Calculated properties

Calculations on Fe1 P1 Se1 (space group P21/c, #14) (+1.5% uniaxial strain along [001], other dimensions held) with r2SCAN yield a strain energy of 3.447 meV atom⁻¹ and a uniaxial stress (+ tensile, − compressive) of 5.183 GPa.

Calculations on K2NiF4-type strontium orthostannate (space group I4/mmm, #139) with r2SCAN yield a volume per atom of 14.9 Å³ per atom.

Calculations on anatase-type zirconium dioxide with LDA yield a theoretical smallest direct gap of 4.030 eV. As measured, ZrO2 (monoclinic, P21/c) has a smallest direct gap of 5.3 eV (electron energy loss spectroscopy).

With optPBE-vdW, we obtain for Al1 Au1 Cu1 In1 Te4 (space group I-4, #82) (+1.6% biaxial strain in the (110) plane, other dimensions held) a strain energy of 4.700 meV atom⁻¹ and a mean in-plane stress (negative in compression) of 1.503 GPa.

Calculations on Ag4 Ca5 Pd1 (space group P4/mmm, #123) (-0.5% uniaxial strain along [100]) with PET-OMAD-S (machine-learned potential) yield a volume per atom of 23.4 Å³ per atom.

Calculations on silicon dioxide (space group I41/amd, #141) with SevenNet-l3i5+D3(BJ) (machine-learned potential) yield a relative total energy (Pa-3 phase taken as zero) of -260.8 meV atom⁻¹.

With SevenNet-l3i5 (machine-learned potential), we obtain for Sc2PdSb3 (space group P-4m2) (+1.5% biaxial strain in the (001) plane) (remark: doubtful: it relaxed to a cell whose proportions differ from the given one's by over 8%) a volume per atom of 22.8 Å³ per atom.

Calculations on As4 Nb2 Si4 Ta1 W1 (space group I4mm, #107) with PBEsol yield a C33 of 353.5 GPa, a C44 of 111.2 GPa, a Poisson's ratio (Voigt–Reuss–Hill average) of 0.230, a longitudinal sound velocity vl (polycrystalline) of 6.211 km/s, a S-wave velocity of the polycrystalline material of 3.676 km/s and a Debye characteristic temperature from elastic data of 484.9 K.

With PET-OMat-S (machine-learned potential), we obtain for W3Nb (space group Cmcm) a bulk elastic modulus of 263 GPa.

With HSE06, we obtain for Au1 Cr1 Mg2 N1 (space group P4/mmm, #123) (remark: not the ground state; doubtful: it includes the strain energy of another functional's geometry) a formation energy of -0.46 eV/atom.

With evGW0@r²SCAN, we obtain for aluminium selenide (space group Pna21, #33) a theoretical band-gap energy of 2.06 eV. Experimentally, Al2Se3 (defect wurtzite, P63mc) has a band gap of 3.1 eV (300 K).

Calculations on Co8 Hf3 Sc1 (space group R3m, #160) with r2SCAN (remark: doubtful: a missing or small moment may come from starting with too little spin, or none) yield a formation energy of -0.19 eV/atom.

With MACE-MPA-0 (machine-learned potential), we obtain for Dy1 In1 Se2 (space group R-3m, #166) a formation energy of -1.32 eV/atom.

With PBEsol, we obtain for C1 In1 Mo1 Ti1 (space group P63mc, #186) a mean density of states in a window of roughly ±0.2 eV centred on EF of 0.406 states/eV per atom, a Voigt–Reuss–Hill shear modulus of 108.2 GPa, a modulus of elasticity (Hill average) of 267.0 GPa, a C11 of 316.4 GPa, a C12 of 86.20 GPa and a C13 of 102.9 GPa.

With PET-OMAD-S (machine-learned potential), we obtain for Bi3 Pd8 Sb1 Sr4 (space group Fmm2, #42) (-3% biaxial strain in the (010) plane) a volume per atom of 22.9 Å³ per atom.

With r2SCAN, we obtain for Al1 Ba1 Cu1 S3 (space group Cmcm, #63) a crystallographic density Dx of 4.460 g cm⁻³, an average nearest-neighbor distance ⟨dNN⟩ of 2.454 angstrom, a length of lattice vector a of 3.765 angstrom, a b of 13.24 angstrom, a lattice parameter c of 9.679 angstrom and a mean distance between the aluminum site and the 6 closest atoms of 2.514 angstrom.

Calculations on Ge1 Mn2 Rh3 (space group P-3m1, #164) (at 6 GPa) with LDA yield a volume per atom of 12.9 Å³ per atom.

With r²SCAN+D3(BJ), we obtain for C14H18Au2Cl4N2 (space group C2/m, #12) (+1.5% biaxial strain in the (001) plane) a strain energy of 0.443 meV atom⁻¹ and a mean in-plane stress (negative in compression) of 0.421 GPa.

With HSE06, we obtain for Mg1 O3 Zn2 (space group P-3m1, #164) (+1.6% biaxial strain in the (0001) plane) a strain perpendicular to the (0001) plane of -1.031 %.

Calculations on Hf1 P4 Zr3 (space group P-6m2, #187) with vdW-DF-C09 (remark: doubtful: it includes the strain energy of another functional's geometry) yield a total energy with respect to the P3m1-ordered phase of 0.031 meV atom⁻¹.

With HSE06, we obtain for Br1 Cl2 Cu4 I1 (space group I-4, #82) a volume per atom of 23.0 Å³ per atom.

Calculations on stannite-type copper zinc silicon sulfide (-0.8% biaxial strain in the (110) plane) with r2SCAN yield a median energy of optical transitions of 6.078 eV, a strain energy of 1.260 meV atom⁻¹ and a mean in-plane stress (negative in compression) of -1.285 GPa.

With HSE06, we obtain for Cr2 Mn1 O8 (space group P-3, #147) (spins up-up-down) a magnetic moment per atom of 0.09 μB per atom.

Calculations on Ca1 Hf1 N2 (space group P4/nmm, #129) with MACE-MPA-0 (machine-learned potential) yield a formation energy of -1.48 eV/atom.